First-principles data

We ran HSE06 on ScTaO4 (I-4m2) (under uniaxial strain of +1.5% in the [100] direction) and found that its calculated band gap is 4.12 eV.
We ran GLLB-SC on Al4Te2SeS (P3m1) (-2% uniaxial strain along [1-100]) and found that its electron effective mass is 0.44 electron masses.
We ran PBE on Sr2TiMnO6 (P4/mmm) (under uniaxial strain of +2.4% in the [110] direction) (remark: not the ground state) and found that its magnetic moment is 0.30 μB per atom.
When Ta2O5 (Cmmm) (-2.4% strain along the [001] axis, no transverse cell relaxation) is calculated with PBE, the mean distance to the nearest neighbour is 1.931 Å, the shortest distance from O to its first shell of neighbours is 1.901 Å and the longest distance from O to its first shell of neighbours is 2.240 Å.
We ran r2SCAN on Mg4CdZnO6 (P-3m1) and found that its hole mass (harmonic mean over directions) is 1.353 m_e.
We ran PBEsol on GeSi2O6 (C2) (-0.8% biaxial strain in the (100) plane) and found that its lattice constant a is 8.707 Å, its lattice constant b is 4.892 Å, its lattice constant c is 5.467 Å, its density is 3.206 g/cm³, its mean distance to the nearest neighbour is 1.638 Å and its shortest distance from Ge to its first shell of neighbours is 1.739 Å.
When B2NAs (P-6m2) is calculated with LDA, the formation energy is 0.66 eV per atom.
When In7NP6 (Imm2) (strained +2.4% in shear between [010] and [001]) is calculated with GFN1-xTB (tight binding), the energy relative to the unstrained cell is 1.489 meV/atom and the shear stress is 0.789 GPa.
When tetragonal SrSnO3 is calculated with rigid-ion Morse (force field), the volume is 13.4 Å³ per atom. Experimentally, SrSnO3 (Pnma) has a volume of 13.07 Å³/atom (diffraction).
When WMoS2Se2 (P3m1) is calculated with PBE+D3(BJ), the volume is 18.5 Å³ per atom.
We ran MACE-MPA-0+D3(BJ) (machine-learned potential) on In8GeSiO16 (P-1) and found that its shear modulus (Hill average) is 43.70 GPa, its Young's modulus (Hill average) is 109.2 GPa, its Poisson's ratio (Hill average) is 0.249, its longitudinal speed of sound in a polycrystal is 4.635 km/s, its transverse speed of sound in a polycrystal is 2.679 km/s and its elastic Debye temperature is 373.0 K.
When Mo2S2SeTe (P3m1) is calculated with HSE06, the calculated band gap is 0.85 eV.
When ScBN2 (Pmmn) is calculated with rev-vdW-DF2, the volume is 9.6 Å³ per atom.
We ran WC on a 2D sheet of SnO and found that its ionization energy is 5.40 eV.
When Ge5Si3 (P3m1) (under uniaxial strain of -2.4% in the [0001] direction) is calculated with PBEsol, the lowest optical phonon at the zone centre (negative if imaginary) is 47.72 cm⁻¹.
When a 2D sheet of GaTe is calculated with PBEsol, the ionization energy is 5.34 eV.